crystal & symmetry & system & functional & remark & result & expt. \\
\hline
BiS₂ & #12 & - & B3PW91 & - & theoretical smallest direct gap 2.268 eV & - \\
hcp Mg & - & biaxially strained by +2% in the (0001) plane & DFT (LDA) & doubtful: the k-mesh, or the interpolation on it, may be too coarse & volume 22.3 Å³/atom & unstrained Mg (P63/mmc): volume = 23.79 Å³/atom (diffraction) \\
MgLa3Ru & Pm-3m & -0.5% biaxial strain in the (001) plane & DFT-r2SCAN & - & volume 33.6 Å³/atom & - \\
Sn₄PbMgSe₆ & #12 & - & MACE-MPA-0 (machine-learned potential) & - & volume 27.3 Å³/atom & - \\
AgCuSe2 & P21/c & - & DFT-r2SCAN & doubtful: two programs disagree under PBEsol & density 6.652 g/cm³; lattice constant b 4.327 Å & - \\
Y₃Ni₄Si₄ & #71 & - & DFT-PBEsol & - & volume 15.5 Å³/atom & - \\
Ti₂GaC MAX phase & - & uniaxially strained by -1.2% along [0001] & DFT-r2SCAN & - & density of states within about 0.2 eV of the Fermi level 0.327 states/eV per atom; energy relative to the unstrained cell 1.673 meV/atom; uniaxial stress, positive in tension -3.190 GPa & - \\
hexagonal GeO₂ & - & uniaxially strained by +0.75% along [11̄00] & DFT-PBEsol & - & volume 13.7 Å³/atom & unstrained GeO2 (P3121): volume = 13.54 Å³/atom (298 K, diffraction) \\
Ca₂ZnSn & #225 & - & DFT-r2SCAN & - & shear modulus (Hill average) 29.66 GPa; Young's modulus (Hill average) 71.00 GPa; elastic constant C11 70.23 GPa; elastic constant C12 23.42 GPa; elastic constant C44 34.75 GPa; Poisson's ratio (Hill average) 0.197 & - \\
IrAg₇ & #225 & at a pressure of 12 GPa & DFT-r2SCAN & - & lattice constant a 7.923 Å; density 12.65 g/cm³; mean distance to the nearest neighbour 2.801 Å; shortest distance from Ir to its first shell of neighbours 2.801 Å; longest distance from Ir to its first shell of neighbours 2.801 Å; change in volume -7.351 % & - \\
HfPd₂Al & #194 & - & DFT-PBEsol & - & formation energy -0.84 eV/atom & - \\
LiAuSe & #63 & - & BEEF-vdW & doubtful: it relaxed to a cell whose proportions differ from the given one's by over 8% & mean electron effective mass 0.33 m_e & - \\
Fe₃Pb₂ & #166 & - & PBEsol+DMFT & - & theoretical band gap 0.00 eV & - \\
PbS & #38 & - & DFT-HSE06 & - & volume 32.5 Å³/atom & PbS (Fm-3m): volume = 26.15 Å³/atom (diffraction) \\
SrGeH₆ & #166 & - & SCAN & - & hole mass (harmonic mean over directions) 0.606 m_e & - \\
Si-V & - & starting from the Cmcm structure & DFT (LDA) & - & density of states within about 0.4 eV of the Fermi level 0.396 states/eV per atom & - \\